Simulation summary

I6 Na2 Tc1 (R$\bar{3}$, #148) was studied in r2SCAN+rVV10, where its ΔE$_f$ equals -0.74 eV per atom.
Within r²SCAN, Zn1 Zr1 (R$\bar{3}$m, #166) is found to have a maximum local moment m$_{max}$ of 0.68 μ_B, a magnetisation μ$_{0M}$ of 0.06 T, an absolute DOS spin polarization at E$_F$ of 3 % and a FM stabilisation energy against the most favourable competing order of 51 meV per magnetic atom.
Within r²SCAN, Mn2CrO6 (C2/m) is found to have a calculated smallest direct gap of 0.49 eV.
alpha-WO$_3$ (P4/ncc, #130) was studied in GGA-PBE, where its mean atomic volume equals 14.2 A^3/atom. When WO3 (P4/ncc) is measured, the volume is 13.74 Å³/atom (diffraction).
Within r2SCAN+rVV10, Cs3 Ta1 Te4 (I$\bar{4}$3m, #217) is found to have a ΔE$_f$ of -0.98 eV per atom.
Ba2 Ge1 (P4$_2$/mnm, #136) was studied in GGA-PBE, where its density equals 3.75 g/cm3, its cohesive energy E$_c$ equals 2.85 eV per atom and its total density of states (TDOS) at E$_F$ equals 0.57 per eV per atom.
Co1 Fe1 Pt2 (P4/mmm, #123) was studied in r2SCAN+rVV10, where its maximum local moment m$_{max}$ equals 3.36 μ_B, its magnetisation μ$_{0M}$ equals 1.29 T, its absolute DOS spin polarization at E$_F$ equals 33 % and its FM stabilisation energy against the most favourable competing order equals 20 meV per magnetic atom.
Within r²SCAN, SmZnGa (P63/mmc) is found to have a density of 7.48 g/cm3, an E$_{compound}$ − E$_{competing}$ phases of 23 meV atom⁻¹ and a total density of states (TDOS) at E$_F$ of 0.38 per eV per atom.
Cs34 S24 Sr7 (P1, #1) was studied in HSE06 under pressure (with r2SCAN's cells and pressures), where its volume deformation potential a$_V$ of the smallest direct HSE06 gap equals -2.04 eV.
Within r2SCAN+U, 1:2 ordered perovskite Sr$_3$NiTa$_2$O$_9$ is found to have a density of 7.17 g/cm3 and an E$_{compound}$ − E$_{competing}$ phases of -30 meV atom⁻¹.
Within HSE, La3 Te6 Y1 (R$\bar{3}$c, #167) is found to have a calculated band gap of 1.46 eV.
Within r2SCAN+U+rVV10, Cl2 I1 Ti1 (C2/m, #12) is found to have an E$_{compound}$ − E$_{competing}$ phases of 0 meV atom⁻¹.
Within r²SCAN, Cs1 Na1 S1 (P6$_3$/mmc, #194) is found to have a mean atomic volume of 32.3 A^3/atom. Experimentally, Cs1 Na1 S1 (P4/nmm) has a volume of 30.43 Å³/atom (diffraction).
Within DD-r2SCANH with spin-orbit coupling, Li2SiTeO6 (Pnn2) is found to have a calculated band gap of 6.43 eV.
Within r2SCAN+rVV10, K1 P1 Zn1 (R$\bar{3}$m, #166) is found to have a mean atomic volume of 25.2 A^3/atom. As measured, K1 P1 Zn1 (P63/mmc) has a volume of 24.48 Å³/atom (diffraction).
B4 Ir1 W1 (P$\bar{6}$m2, #187) was studied in r²SCAN, where its mean atomic volume equals 9.4 A^3/atom.